{"compound": "Sn4SiCGe4", "space_group": "P1, #1", "system": "-0.5% isotropic strain within the (001) plane", "method": "DFT-r2SCAN", "remark": "doubtful: the gap is so narrow that the bands may be crossed or inverted", "theoretical direct gap E_g,dir [eV]": 0.112}
{"compound": "Rb2CsNbO4", "space_group": "I-42m", "system": "+1.5% shear strain between [001] and [100]", "method": "GW (G0W0 from HSE06)", "theoretical direct gap E_g,dir [eV]": 5.650}
{"compound": "CdI2-type YbI2", "space_group": "P-3m1", "method": "DD-RSH-CAM", "remark": "4f levels left out", "theoretical direct gap E_g,dir [eV]": 5.914}
{"compound": "SbSeBr", "space_group": "P6_3mc, #186", "method": "HSE06+D3", "theoretical direct gap E_g,dir [eV]": 1.541, "isotropic shear modulus μ (Hill approximation) [GPa]": 10.33, "polycrystalline Young's modulus (Hill) [GPa]": 26.27, "elastic stiffness c11 [GPa]": 58.69, "elastic stiffness c12 [GPa]": 21.34, "elastic stiffness c13 [GPa]": 6.83}
{"compound": "BaSc4O7", "space_group": "Pmn21", "system": "on the lattice of BaGa4O7", "method": "SG4", "theoretical direct gap E_g,dir [eV]": 4.253}
{"compound": "SrCu2O2", "space_group": "I4_1/amd, #141", "method": "LDA (VWN)", "theoretical direct gap E_g,dir [eV]": 1.800, "observed": "band gap 3.3 eV"}
{"compound": "C9H5N", "space_group": "P-1, #2", "method": "HSE06+D3(BJ)", "theoretical direct gap E_g,dir [eV]": 3.945}
{"compound": "ScSbSe3", "system": "freestanding sheet, biaxial in-plane strain ε = +1.6%", "method": "DFT-HSE06", "theoretical direct gap E_g,dir [eV]": 1.811}
{"compound": "In3Ga5As8", "space_group": "R3m", "method": "DFT-r2SCAN", "theoretical direct gap E_g,dir [eV]": 0.184}
{"compound": "SrTiPb2O6", "space_group": "F-43m", "method": "DFT-HSE06", "theoretical direct gap E_g,dir [eV]": 3.419}
{"compound": "Sn3GeO8", "space_group": "Pmmm", "system": "+0.5% biaxial strain in the (010) plane", "method": "HSE06@PBE", "theoretical direct gap E_g,dir [eV]": 2.513}
{"compound": "As4S3Te3", "system": "sheet, +1.5% biaxial strain in its plane", "method": "HSE06@PBE", "theoretical direct gap E_g,dir [eV]": 1.437}